crystal	space group	case	functional	result	observed
ZnCo2O4	Fd-3m	-	revTPSS	formation energy from the elements -1.24 eV per atom	-
spinel ZnCr2O4	-	at the r2SCAN+U geometry	r2SCAN+U with independent particles and G0W0's gap, where absorption reaches 1 per μm	calculated optical gap 4.34 eV	-
rock-salt LiBr	-	-	PET-OMATPES (a learned potential that was trained on r2SCAN), at its own relaxed structure and not DFT's	volume per atom 20.3 Å³ per atom	volume 20.81 Å³/atom (diffraction)
red lead (Pb3O4)	-	-	PBE+D3	formation energy from the elements -1.05 eV per atom	formation enthalpy -718.4 kJ/mol, or -1.064 eV/atom (298.15 K)
Ba2BiFeS5	Pnma	-	BLYP	volume per atom 29.6 Å³ per atom	volume 26.52 Å³/atom (293 K, diffraction)
zircon-type HoVO4	-	-	rVV10	incompressibility 138 GPa	bulk modulus 143 GPa (powder, high-pressure X-ray diffraction in argon)
C14 Laves phase TiCr2	-	-	AM05	lattice constant a 4.820 angstrom; lattice constant c 7.738 angstrom	a = 4.921, c = 7.984 Å (MgZn2 type, high-temperature modification)
2H-SnS2	P-3m1	-	DFT (PBE)	volume per atom 27.6 Å³ per atom	-
rutile CrO2	-	-	rVV10	net magnetization 0.67 μ_B/atom	saturation moment per atom 0.677 μB (extrapolated to 0 K)
Mn5Si3O12	Ia-3d	-	r2SCAN meta-GGA	net magnetization 1.15 μ_B/atom	-
vacancy-ordered double perovskite Cs2SnI6	-	-	HSE06 hybrid DFT	formation energy from the elements -1.02 eV per atom	-
sillenite-type Bi12GeO20	-	-	vdW-DF3-opt2	lattice constant a 10.174 angstrom	a = 10.146 Å (body-centred cubic)
graphite (C)	P63/mmc	-	DFT (PBEsol)	lattice constant a 2.459 angstrom; lattice constant c 7.283 angstrom	a = 2.456, c = 6.706 Å (graphite)
Na2Mg(CO3)2	R-3	-	r2SCAN meta-GGA	calculated smallest direct gap 5.35 eV	-
TlTaS3	Pnma	-	revPBE+D3	formation energy from the elements -0.85 eV per atom	-
Pd2In3	P-3m1	-	DFT (PBEsol)	volume per atom 19.6 Å³ per atom	-